DFT results

According to PET-OMat-S+D3(BJ) (machine-learned potential), rhombohedral GaInSSe (#160) has a formation energy of -0.54 eV atom⁻¹. According to PBE+D3(BJ), a 2D form of trigonal vanadium disulfide (VS2) (#164) (1 layer) has an average distance from each atom to its closest neighbor of 2.338 Å, a separation of the outermost nuclei along the surface normal of 2.956 Å and an a-axis length of 3.137 Å. At the PBEsol level, hexagonal Pd6Si2Ge (#174) shows a bulk modulus B of 189 GPa. At the LAK level, the (100) surface of cotunnite (PbCl2) (Pnma) (15.1 Å film) shows an IP of 5.98 eV. According to SevenNet-l3i5 (machine-learned potential), a neutral N vacancy in TaWCN (Pmm2) (32-atom cell, from the pure elements) has a formation energy E_f of 2.09 eV. According to r²SCAN+rVV10, monoclinic ReMoSe4 (#8) has a near-Fermi-level density of states (DOS, window half-width ≈ 0.2 eV) of 0.396 states/eV per atom. According to r2SCAN, the (100) surface of C49 TiSi2 (Cmcm) (7.0 Å film) has a work function of 4.35 eV. Measurements on TiSi2 (Fddd) find a work function of 4.53 eV (photoemission in ultrahigh vacuum). At the PBEsol level, the (100) surface of NbWMo (Fmm2) (6.3 Å film) shows an average distance from each atom to its closest neighbor of 2.583 Å, a film thickness measured between the outermost atomic centers of 4.843 Å and a min. internuclear distance of 2.544 Å. According to r2SCAN, orthorhombic InAlScYN4 (#25) has a V/N of 12.0 A^3/atom. According to PBE, the (0001) surface of hexagonal tantalum disilicide (8.8 Å film) has a work function of 4.22 eV. Experimentally, TaSi2 (P6222) has a work function of 4.71 eV (298 K). According to MACE-MPA-0 (machine-learned potential), a neutral Ir antisite on the Ni site (Ir_Ni) in tetragonal NiPd2IrGe2 (#115) (24-atom cell, from the pure elements) has a formation energy E_f of 0.89 eV. At the r²SCAN+D3(BJ) level, NbMoS2Se2 (P-6m2) shows an a-axis length of 3.318 Å and a unit cell dimension c of 12.51 Å. At the PBE+D3(BJ) level, a 2D form of 2H ε-gallium selenide (1 layer) shows an IP of 5.83 eV. In experiments on GaSe (P-6m2), the ionisation energy is 5.4 eV (ultraviolet photoemission in ultrahigh vacuum). According to HSE06, the (100) surface of tetragonal barium hydride chloride (BaHCl) (#129) (8.8 Å film) has a computed energy band gap of 4.70 eV. At the WC level, hexagonal SnCu3 (#194) shows a near-Fermi-level density of states (DOS, window half-width ≈ 0.2 eV) of 0.267 states/eV per atom. According to PBEsol, the (11-20) surface of Al3As2Sb (P3m1) (4.1 Å film) has an IP of 5.48 eV. At the r²SCAN+D4 level, neutral O at an interstitial site (O_i) in triclinic HgCdSe2 (#1) (24-atom cell, from the pure elements) (remark: doubtful: it includes the strain energy of another functional's geometry) shows a formation energy E_f of 0.22 eV. At the PBE0@PBE level, the (001) surface of scheelite-type zirconium germanate (7.9 Å film) shows a computed minimum vertical band gap of 6.732 eV. At the PBE level, the (110) surface of α-lanthanum dicarbide (8.4 Å film) shows an average distance from each atom to its closest neighbor of 1.746 Å, a film thickness measured between the outermost atomic centers of 5.684 Å and a min. internuclear distance of 1.286 Å. At the PBEsol level, the (010) surface of orthorhombic HfTi2CN2 (#44) (8.7 Å film) shows an average distance from each atom to its closest neighbor of 2.076 Å, a film thickness measured between the outermost atomic centers of 6.613 Å and a min. internuclear distance of 1.988 Å. At the PBE+D3(BJ) level, orthorhombic Al2Ga2In4SbAs7 (#38) shows an alloy formation enthalpy from the Pmm2 parent compounds In2GaAlSb4 and In2GaAlAs4 of 5.605 meV per atom. At the PET-OMat-S (machine-learned potential) level, the (11-20) surface of trigonal WSiC2 (#156) (4.6 Å film) shows a surface energy σ of 2.04 J m⁻². At the PBE level, rhombohedral TaSiC2 (#160) shows a formation energy of 0.06 eV atom⁻¹. At the PBE+D3(BJ) level, the (010) surface of orthorhombic Sn3PbO8 (#65) (10.4 Å film) (remark: doubtful: it includes the strain energy of another functional's geometry) shows a surface energy σ of 1.16 J m⁻².